tetragonal ordered SrZr0.5Ti0.5O3 (I4/m)
functional: MACE-MPA-0 (machine-learned potential)
volume per atom: 13 Å³ per atom

HfSi2O6 (C2), +0.8% biaxial strain in the (001) plane
functional: PBE
a: 9.981 angstrom
b lattice parameter: 5.052 angstrom
c-axis lattice parameter: 5.856 angstrom
crystallographic density Dx: 3.721 g/cm^3
average nearest-neighbor distance: 1.667 angstrom
shortest bond length from Si to its first coordination sphere: 1.629 angstrom

cubic SrI2 (Fm-3m)
functional: r²SCAN
VRH shear modulus G: 6.97 GPa
isotropic Young's modulus in the Voigt–Reuss–Hill (VRH) scheme: 19.03 GPa
elastic stiffness coefficient c11: 52.25 GPa
elastic stiffness coefficient c12: 9.26 GPa
elastic stiffness coefficient c44: 2.49 GPa

tetragonal NbWCr2N2 (P4/nmm)
functional: r²SCAN
density of states N(E) averaged over approximately EF ± 0.4 eV: 0.382 states/eV per atom

monoclinic ordered Ga1.5Al0.5O3 (Cm), -0.8% biaxial strain in the (001) plane
functional: optB88-vdW
theoretical smallest valence-to-conduction band gap at the same k-point: 2.995 eV
measured: Ga1.5Al0.5O3 (alloy, monoclinic beta, C2/m): band gap = 5.15 eV (film, XPS energy loss onset)

Sc4MgZnS8 (F-43m)
functional: MACE-MPA-0 (machine-learned potential)
volume per atom: 21 Å³ per atom

NiAuIn (P63/mmc), on the lattice of NiCoIn
functional: PBE
theoretical band gap Eg: 0.0 eV

monoclinic YGaAl2N4 (Pm)
functional: LDA
me*: 0.27 m₀

Ti2CoAl3 (P4mm)
functional: WC
density of states N(E) averaged over approximately EF ± 0.2 eV: 0.827 states/eV per atom

trigonal InGaAlSb3 (P3m1)
functional: MACE-MPA-0 (machine-learned potential)
lowest ω_opt(Γ) (< 0 if imaginary): 36.85 cm-1

trigonal AgCu2Al (P3m1)
functional: PBE+D3(BJ)
remark: doubtful
density of states N(E) averaged over approximately EF ± 0.4 eV: 0.254 states/eV per atom

orthorhombic Si2N2O (Cmc21), -1% uniaxial strain along [100]
functional: PBE
volume per atom: 12 Å³ per atom
measured: unstrained Si2N2O (Cmc21): volume = 11.76 Å³/atom (diffraction)

orthorhombic Li2TiTeO6 (Pmm2)
functional: revPBE
density of states N(E) averaged over approximately EF ± 0.2 eV: 0.082 states/eV per atom

tetragonal ordered Ba0.5Ca0.5HfO3 (P4/mmm), at 3 GPa
functional: LAK
me*: 0.50 m₀

Zn2Ge2AsP3 (C2), at 4.5 GPa
functional: PBE
volume per atom: 20 Å³ per atom

trigonal ordered Ga2.5Al2.5C3As (P3m1), +0.5% biaxial strain in the (0001) plane
functional: PBEsol
density of states N(E) averaged over approximately EF ± 0.4 eV: 0.107 states/eV per atom
strain energy per atom: 0.506 meV atom⁻¹
average in-plane stress (tensile positive): 1.423 GPa